DFT results

| Formula | Space group | Case | Functional | Remark | Result | experiment |
|---|---|---|---|---|---|---|
| cubic ordered In$_{0.75}$Sc$_{0.25}$N | P$\bar{4}$3m, cubic | - | DFT (PBE) | - | V/N 15.7 A^3/atom | - |
| KIn2CrF10 | Pmma | - | PBE+U | - | largest atomic spin magnetic moment 2.920 μ_B | - |
| cubic Cu$_2$O | Pn$\bar{3}$m, cubic | - | PBEsol+D3(BJ) | - | V/N 12.5 A^3/atom | volume 12.97 Å³/atom (diffraction) |
| hexagonal Cd$_2$InGaO$_5$ | P6$_3$/mmc, hexagonal | - | DFT (LDA) | doubtful: it includes the strain energy of another functional's geometry | formation energy -1.54 eV per atom | - |
| tetragonal Sr$_2$TaSnO$_6$ | P4/mmm, tetragonal | - | MACE-MPA-0 (machine-learned potential) | - | V/N 13.9 A^3/atom | - |
| rhombohedral ScZnInO$_4$ | R3m, rhombohedral | biaxially strained by +3% in the (0001) plane, cell otherwise fixed | DFT (PBEsol) | - | lowest optical phonon frequency at Γ (imaginary shown as negative) 81.39 cm-1; average ε$_∞$ 4.842; orientationally averaged refractive index in the long-wavelength limit 2.200 | - |
| B1 NaF | - | -2% (111) biaxial strain | PBE0@PBE | - | calculated minimum direct energy gap 9.150 eV | unstrained NaF (Fm-3m): band gap 11.5 eV |
| monoclinic Nb$_2$Se$_3$ | P2$_1$/m, monoclinic | +2.4% axial strain in the [100] direction | DFT (PBE) | - | distance from selenium to the furthest atom in its first coordination sphere 3.102 Å; strain averaged over the two transverse directions -0.460 % | - |